[HSE] NbSBr [R3m]: calculated minimum direct energy gap = 1.48 eV
[GGA-PBEsol] Be2Pt2YC [I4/mmm]: electron-phonon resistivity at 300 K = 10.0 μΩ cm
[r²SCAN+rVV10] GaIn3Pt2 [P42/mcm]: fraction of incident solar radiation absorbed by a flat surface = 24 %, average 400–700 nm optical absorption per particle volume for a small spherical nanoparticle in water = 27.5 μm² per μm³
[r²SCAN+D4] příbramite (CuSbSe2) [Pnma]: crystal density = 6.05 g/cm^3, formation energy with respect to competing phases = -9 meV per atom
[r²SCAN] LiTaB2O6 [R-3]: crystal density = 5.15 g/cm^3, formation energy with respect to competing phases = 61 meV per atom, E_coh per atom = 6.62 eV/atom
[r²SCAN] Al9Ir3Th2 [Cmcm]: cell volume per atom = 17.1 Å^3/atom
[HSE] Ag3SCl [R3]: calculated band gap Eg = 1.73 eV
[r²SCAN] glaserite-type thallium molybdate: cell volume per atom = 19.8 Å^3/atom [experimental value: volume 19.68 Å³/atom (350 K, diffraction)]